orthorhombic BaCu (Cmcm, no. 63) by HSE (remark: doubtful: it relaxed to a cell whose proportions differ from the given one's by over 8%) => N(E) within ~0.2 eV of EF 0.629 states/eV per atom, average Fermi velocity 3.971 10⁵ m/s
tetragonal Cu2ZnSnSe4 (I-42m, no. 121), -1.6% axial strain in the [110] direction by r²SCAN => volume 23.0 Å3/atom; vs experiment: unstrained Cu2ZnSnSe4 (I-42m): volume = 22.93 Å³/atom (diffraction)
tetragonal LiZn2GaAl (I-4m2, no. 119) by HISS => volume 17.7 Å3/atom
trigonal NiRhAl2 (P3m1, no. 156) by HSE => heat of formation -0.32 eV atom⁻¹
tetragonal Pt8Sn (I4/mmm, no. 139) by GGA-PBEsol => volume 15.4 Å3/atom
tetragonal CdCuOS (P4/nmm, no. 129) by r²SCAN => volume 16.2 Å3/atom
tetragonal Cs2SnCl4IBr (I4mm, no. 107) by HSE => computed band gap Eg 2.82 eV
Ta2Mo2GeSi (P4mm) by SevenNet-0 (machine-learned potential) => volume 16.1 Å3/atom
tetragonal Mg2LaNbO6 (I4/m, no. 87) by r2SCAN+rVV10 => heat of formation -2.63 eV atom⁻¹
cubic MgLaCu2 (Fm-3m, no. 225) by HSE => volume 20.9 Å3/atom
orthorhombic V2Al (Cmcm, no. 63) by PET-OMat-S (machine-learned potential) => minimum optical phonon frequency ω_min at the Γ point (imaginary modes negative) 143.8 cm^-1
orthorhombic Ti2NbAl9 (Fmmm, no. 69) by r²SCAN => N(E) within ~0.4 eV of EF 0.335 states/eV per atom